First-principles data

DFT (r2SCAN) run on orthorhombic Y2Cu2Cd (Cmmm) finished: volume = 21.2 Å^3/atom
DFT (r2SCAN) run on cubic Ba2TlBi (Fm-3m) finished: volume = 39.4 Å^3/atom
r²SCAN+rVV10 run on rhombohedral Pt2InSe3 (R-3m) finished: formation energy from the elements = -0.46 eV per atom
DFT (r2SCAN) run on rhombohedral Hf6N (R-3) finished: formation energy from the elements = -0.61 eV per atom
DFT (r2SCAN) run on monoclinic LiPO3 (Cc) finished: volume = 13.8 Å^3/atom; vs observed: LiPO3 (P21/c): volume = 11.91 Å³/atom (diffraction)
DFT (r2SCAN) run on Ac4OsBr4 (C2/c) finished: formation energy from the elements = -1.43 eV per atom
hybrid DFT (HSE06) run on rhombohedral Bi2SiTe4 (R-3m) finished: calculated lowest direct bandgap = 0.97 eV
r²SCAN+D4 run on orthorhombic WO2Cl2 (Fmm2) finished: calculated density = 4.55 g/cc, signed distance to the hull of all other phases (positive above) = -21 meV per atom; vs observed: WO2Cl2 (phase not stated): density = 4.67 g/cm³